Within MS-B86bl, V5Pd in Cmmm (-0.75% uniaxial strain along [001]) is found to have a DOS within ~0.2 eV of E_F of 0.906 states/eV per atom.
TiNbMoZn in P4mm was studied in GGA-PBEsol, where its DOS within ~0.2 eV of E_F equals 0.846 states/eV per atom, its ⟨v_F⟩ equals 2.878 10⁵ m/s, its G_Hill equals 51.23 GPa, its VRH Young's modulus equals 139.4 GPa, its C11 equals 254.7 GPa and its C12 equals 152.7 GPa.
Within r²SCAN+rVV10, Pd2PtAl3 in P4/mmm is found to have a DOS within ~0.2 eV of E_F of 0.303 states/eV per atom.
Zr3MoAu2 in P4/mmm (on the lattice of Zr3MoRh2) was studied in mBEEF, where its DOS within ~0.2 eV of E_F equals 0.823 states/eV per atom.
Within HSE, Ta2NbN3 in Amm2 is found to have a DOS within ~0.2 eV of E_F of 0.024 states/eV per atom.
Within rSCAN, V3Cu in Cmmm is found to have a DOS within ~0.2 eV of E_F of 0.894 states/eV per atom and a ⟨v_F⟩ of 3.373 10⁵ m/s.
Within r²SCAN, Mn2FeGa in P4/mmm (remark: doubtful: it relaxed to a cell whose proportions differ from the given one's by over 8%) is found to have a DOS within ~0.2 eV of E_F of 0.518 states/eV per atom, a ⟨v_F⟩ of 3.019 10⁵ m/s, a spin polarisation near the Fermi level of -60.95 %, a G_Hill of 74.16 GPa, a VRH Young's modulus of 186.5 GPa and a C11 of 187.5 GPa.
full-Heusler YPd2Sn (at 2.5 GPa) was studied in r²SCAN, where its DOS within ~0.2 eV of E_F equals 0.473 states/eV per atom, its ⟨v_F⟩ equals 5.433 10⁵ m/s, its isotropically averaged Drude plasma energy equals 4.552 eV and its direction-averaged ρλ equals 14.22 10⁻¹⁶ Ω m².
BaAuP in P63/mmc was studied in WC, where its DOS within ~0.2 eV of E_F equals 0.102 states/eV per atom.
KNaLiSb in R3m (on the lattice of KNaLiAs) was studied in GGA-PBEsol, where its DOS within ~0.2 eV of E_F equals 0.066 states/eV per atom.
Within r²SCAN, Au2SnCuIn2 in P-4m2 is found to have a DOS within ~0.2 eV of E_F of 0.361 states/eV per atom.
Within HSE, LuZrTi2P2 in I4mm (+1.5% biaxial strain in the (001) plane) is found to have a DOS within ~0.2 eV of E_F of 0.530 states/eV per atom, a strain energy per atom of 6.957 meV per atom and a mean in-plane stress σ_∥ (positive = tensile) of 4.038 GPa.
MoRu2Ni in P-6m2 (at 3 GPa) was studied in r²SCAN+rVV10, where its DOS within ~0.2 eV of E_F equals 1.232 states/eV per atom and its ⟨v_F⟩ equals 3.286 10⁵ m/s.
Cs3AgTe in P6_3/m (-0.5% uniaxial strain along [0001]) was studied in GGA-PBEsol (remark: doubtful), where its DOS within ~0.2 eV of E_F equals 0.354 states/eV per atom.
Within r²SCAN, RhPt3 in Pmmm is found to have a DOS within ~0.2 eV of E_F of 1.797 states/eV per atom, a G_Hill of 83.10 GPa, a VRH Young's modulus of 226.5 GPa, a Poisson's ratio from the Hill-averaged bulk and shear moduli of 0.363, a longitudinal wave velocity of the polycrystalline aggregate of 4.496 km/s and a v_t (polycrystal) of 2.085 km/s. Experiment gives RhPt3 (alloy, Fm-3m) a Young's modulus of 201.3 GPa (compiled from Darling).
Within optB88-vdW, fluorite-type LuH2 in Fm-3m (+1.5% shear strain between [001] and [110]) is found to have a DOS within ~0.2 eV of E_F of 0.197 states/eV per atom, a ⟨v_F⟩ of 7.049 10⁵ m/s, a strain energy per atom of 0.593 meV per atom and a shear component of the stress tensor of 1.190 GPa.